Measurements on CaSO4 (anhydrite) find a bulk modulus of 54.9 GPa (298 K, adiabatic, isotropic average). Calculations on CaSO4 in Pmn2_1, no. 31 with r2SCAN yield a gap slope with pressure of 85.1 meV/GPa, a theoretical gap slope with log volume of -5.04 eV, a theoretical least direct gap slope with log volume of -7.03 eV and a hydrostatic bulk modulus of 59.3 GPa.
Calculations on NH4(H2O2)F in Pnma with HSE06 yield a theoretical least direct gap of 6.37 eV and a theoretical band gap with spin-orbit coupling of 6.35 eV.
In experiments on BiInS3 (Pnma), the band gap is 1.3 eV (film, 500 nm, optical absorption). Calculations on BiInS3 in P2_1/m, no. 11 with HSE06 yield a theoretical least direct gap of 2.17 eV, a theoretical band gap with spin-orbit coupling of 1.40 eV and a theoretical least direct gap with spin-orbit coupling of 1.53 eV.
Calculations on Cu2FeGaO4 in P-3m1, no. 164 with r²SCAN+U yield an elastic constant (C11) of 238 GPa, an elastic constant (C12) of 87.6 GPa, an elastic constant (C13) of 114 GPa, an elastic constant (C33) of 492 GPa, an elastic constant (C44) of 28.7 GPa and an elastic constant (C14) of -2.0 GPa.
With HSE06, we obtain for Cs4PtP2 in R-3m, no. 166 a theoretical least direct gap of 1.10 eV.
With r2SCAN, we obtain for BaCu2SiSeS3 in P1, no. 1 a nearest neighbours (Si–S) of 2.13 Å, a nearest neighbours (Cu–S) of 2.22 Å, a nearest neighbours (Si–Se) of 2.28 Å and a nearest neighbours (Ba–S) of 3.22 Å.
With r2SCAN, we obtain for Li4ZrS4 in C2/m, no. 12 a hole mass (along b) of 0.30 m_e, a hole mass (normal to the ab plane) of 1.5 m_e and a hole mass (along a) of 3.2 m_e.
With r²SCAN+SOC, we obtain for Cs2RbBAs2 in C2/c, no. 15 a valence spin splitting of 0.00 meV, a valence spin splitting coefficient α of 0.00 eV Å, a conduction spin splitting of 0.00 meV and a conduction spin splitting coefficient α of 0.00 eV Å.
Calculations on LaRh2Cu4 in I4/mmm, no. 139 with r2SCAN yield an interband ε2 (3 eV) of 13 and an interband ε2 (5 eV) of 6.8.
Calculations on NiPt5P in P4/mmm, no. 123 with r2SCAN yield a volume of 14.8 Å³/atom.
Calculations on Na2TlSn2Cl7 in Imm2, no. 44 with r²SCAN+rVV10 yield an energy above hull of 67 meV/atom, a cohesive energy of 3.20 eV/atom, a density of 3.47 g/cm³ and a formation energy with spin-orbit coupling of -1.454 eV/atom.
Calculations on LaFeC in Fmmm, no. 69 with r²SCAN+rVV10 yield an elastic constant (C11) of 243 GPa, an elastic constant (C12) of 37.4 GPa, an elastic constant (C13) of 27.6 GPa, an elastic constant (C22) of 211 GPa, an elastic constant (C23) of 17.9 GPa and an elastic constant (C33) of 90.7 GPa.
Calculations on Y2CoNi in Amm2, no. 38 with r2SCAN yield a field gradient Vzz (Co) of -2.54 ×10²¹ V/m², a field gradient's asymmetry (Co) of 0.34, a quadrupole coupling size (Co) of 25.8 MHz, a highest NQR line (Co) of 5.47 MHz, a field gradient Vzz (Ni) of -2.48 ×10²¹ V/m² and a field gradient's asymmetry (Ni) of 0.90.
With r²SCAN+U, we obtain for NaV6O11 in Cmc2_1, no. 36 a mean Bader charge (Na) of 0.91 e, a mean Bader charge (V) of 2.08 e and a mean Bader charge (O) of -1.22 e.
With r²SCAN+rVV10, we obtain for CuCrO4 in Imma an elastic constant (C11) of 266 GPa, an elastic constant (C12) of 69.9 GPa, an elastic constant (C13) of 51.5 GPa, an elastic constant (C22) of 140 GPa, an elastic constant (C23) of 43.8 GPa and an elastic constant (C33) of 51.0 GPa.
With r2SCAN, we obtain for WNi3 in Pmmn, no. 59 an interband ε2 (3 eV) of 31 and an interband ε2 (5 eV) of 10.
With r2SCAN, we obtain for Sc2Ni2Al in C2/c, no. 15 a colour CIELAB (L*) of 77, a colour CIELAB (a*) of 3, a colour CIELAB (b*) of 1 and a colour CIELAB (C*) of 3.
Calculations on C9H17NO3 in P-1, no. 2 with HSE06 yield a theoretical band gap of 6.23 eV.
With HSE06, we obtain for SrCa2Rh3O8 in R3m, no. 160 a theoretical band gap of 0.14 eV.
With r2SCAN, we obtain for Ba2RhAg2 in C2/m, no. 12 a bulk modulus of 33 GPa.
Calculations on Rb3La2NpSe6 in C2/m, no. 12 with r²SCAN+rVV10 yield a hole mass (along a) of 2.9 m_e, a hole mass (along b) of 3.0 m_e and a hole mass (normal to the ab plane) of 31 m_e.
With r²SCAN shifted to the HSE06 gap, we obtain for La4Ti3O12 in R-3, no. 148 an onset of direct absorption at 1 per μm of 4.64 eV, a theoretical onset above band gap of 0.06 eV, an onset of direct absorption at 10 per μm of 4.85 eV, a direct absorption at 589 nm of 0.00 per μm and an efficiency of an ideal solar cell 0.5 μm thick by direct absorption of 0.0 %.
Calculations on Mo2(PO4)3 in P1, no. 1 with r²SCAN+U yield a magnetisation of 0.15 T.
With r2SCAN, we obtain for Zr2Ni5Ir in Pbam, no. 55 a field gradient Vzz (Zr) of 0.98 ×10²¹ V/m², a field gradient's asymmetry (Zr) of 0.51, a quadrupole coupling size (Zr) of 4.19 MHz and a highest NQR line (Zr) of 1.20 MHz.